First-principles data

GGA-PBEsol gives AlB2-type CrB2 (P6/mmm) (+3% biaxial strain in the (0001) plane, other dimensions held) a density of states within about 0.2 eV of the Fermi level of 0.976 states/eV per atom, a mean Fermi velocity of 2.387 10⁵ m/s, a spin polarisation near the Fermi level of 60.83 %, a largest spin moment on one atom of 0.710 μB, a magnetocrystalline anisotropy (positive for an easy axis) of 0.031 meV/atom and a magnetocrystalline anisotropy per volume (positive for an easy axis) of 0.625 MJ/m³. In experiments on unstrained CrB2 (hexagonal C32 (AlB2-type), P6/mmm), the ordered moment is 0.5 μB (single crystal, for Cr, neutron scattering). PET-MAD-S 1.6 (machine-learned potential) gives LuCuMgAs2 (P3m1) a shear modulus (Hill average) of 44.54 GPa, a Young's modulus (Hill average) of 109.2 GPa, an elastic constant C11 of 149.7 GPa, an elastic constant C12 of 42.56 GPa, an elastic constant C13 of 35.04 GPa and an elastic constant C33 of 91.14 GPa. PBEsol+DMFT predicts that rhombohedral Co2Ni2Cu (#160) has a largest lasting moment of a d shell in the paramagnet of 0.927 μB, a largest instantaneous moment of a d shell of 1.648 μB and a mass enhancement of the quasiparticles of 2.316. r²SCAN gives monoclinic Pb2SiTeSe3 (#11) (same cell size and shape as Ba2SiTeSe3) a calculated band gap of 1.3 eV. r²SCAN gives rhombohedral SrPtGe2 (#166) a volume of 22 Å³/atom. HSE06 predicts that tetragonal LaCdIn2Al4 (#123) (under uniaxial strain of +3% in the [110] direction, other dimensions fixed) has a calculated band gap of 0.0 eV. rev-vdW-DF2 predicts that tetragonal SiH8 (#119) (at 0.5 GPa) (remark: doubtful) has an electron effective mass of 0.79 m_e. HSE03 gives orthorhombic Ta5Rh (#65) a density of states within about 0.2 eV of the Fermi level of 0.582 states/eV per atom. SOGGA11-X predicts that CsRbOsO4 (I-4) has a calculated smallest direct gap of 4.702 eV. MACE-MPA-0 (machine-learned potential) gives Ti3Ru2Pt (P4/mmm) a volume of 15 Å³/atom. r²SCAN gives SrIn (R-3m) (started as CuPt type) a formation energy of -0.3 eV/atom. r2SCAN+D4 gives monoclinic C6N6O3 (#4) a volume of 13 Å³/atom. HSE06 predicts that orthorhombic GdCoPbSi2 (#39) (at 10 GPa) has a density of states within about 0.2 eV of the Fermi level of 0.274 states/eV per atom, a spin polarisation near the Fermi level of 3.01 % and a largest spin moment on one atom of 7.075 μB. r2SCAN+D3(BJ) predicts that trigonal InSiS3 (#162) has an electron effective mass of 0.23 m_e. GGA-PBEsol predicts that TaVO5 (Pmc21) (+4.5% biaxial strain in the (001) plane, other dimensions held) has an energy relative to the unstrained cell of 16.55 meV/atom and a mean in-plane stress, positive in tension of 4.651 GPa. r2SCAN+rVV10 gives monoclinic NbHfPt2S8 (#12) a density of states within about 0.4 eV of the Fermi level of 0.232 states/eV per atom. HSE06+D3 gives monoclinic C6H8N2O2 (#14) (ε_biax = +1% in the (010) plane) a calculated band gap of 3.3 eV. LDA predicts that Sr2HfFeO6 (Fm-3m) (remark: doubtful: it includes the strain energy of another functional's geometry) has a formation energy of -3.2 eV/atom. sX-LDA predicts that CaTiAs2O8 (C2/m) has a calculated smallest direct gap of 3.889 eV. r²SCAN predicts that In4AlP3Sb2 (I-4m2) has a transverse speed of sound in a polycrystal of 2.533 km/s and an elastic Debye temperature of 275.9 K. PBEsol+D3(BJ) gives monoclinic C3H6N6O5 (#14) (at 6 GPa) an electron effective mass of 4.61 m_e. HISS predicts that Y2RePt3Si4 (P-4m2) (+4.5% biaxial strain in the (001) plane) has a density of states within about 0.2 eV of the Fermi level of 0.291 states/eV per atom, an energy relative to the unstrained cell of 57.57 meV/atom and a mean in-plane stress, positive in tension of 11.75 GPa. r²SCAN predicts that AgCd2AlTe4 (I-42m) has a formation energy of -0.5 eV/atom. r2SCAN+D3(BJ) predicts that triclinic C4H5BrN2O (#2) ((001)-plane biaxial strain: -3%, cell clamped out of plane) has a hole mass (harmonic mean over directions) of 2.817 m_e, an energy relative to the unstrained cell of 2.446 meV/atom and a mean in-plane stress, positive in tension of -1.405 GPa. SevenNet-0 (machine-learned potential) predicts that cubic UNi4In (#216) (+1.5% axial strain in the [110] direction) has a volume of 14 Å³/atom. rev-vdW-DF2+SOC predicts that Mn2CoPb (F-43m) has a magnetic moment of 2.0 μB/atom. SevenNet-l3i5 (machine-learned potential) predicts that tetragonal Ba2LuO3F (#129) has a formation energy of -3.3 eV/atom. r²SCAN gives triclinic TlC4O2F2 (#2) (-1.5% axial strain in the [010] direction) a lattice constant a of 3.687 Å, a lattice constant b of 6.683 Å, a lattice constant c of 10.16 Å, a density of 4.473 g/cm³, a mean distance to the nearest neighbour of 1.483 Å and a shortest distance from Tl to its first shell of neighbours of 2.776 Å. As measured, TlC4O2F2 (P-1) has a = 3.718, b = 6.76, c = 10.202 Å (293 K, X-ray diffraction, on the paper's own axes). HSE06+D3(BJ) gives orthorhombic C5H5BrClN (#29) (at 2 GPa) (remark: doubtful: the cell isn't fully relaxed) a calculated smallest direct gap of 3.972 eV and a hole mass (harmonic mean over directions) of 2.968 m_e. MACE-MPA-0+D3(BJ) (machine-learned potential) gives tetragonal ordered CaHf0.5Ti0.5O3 (#127) a highest zone-centre vibration of the computed cell of 852.3 cm⁻¹ and an energy relative to the I4/m order of 4.903 meV/atom. GGA-PBEsol gives orthorhombic TaMoRuRh5 (#25) a density of states within about 0.2 eV of the Fermi level of 0.564 states/eV per atom. evGW@r2SCAN predicts that orthorhombic ordered CdS0.25Se0.5Te0.25 (#38) (at 4 GPa) has a calculated smallest direct gap of 1.355 eV.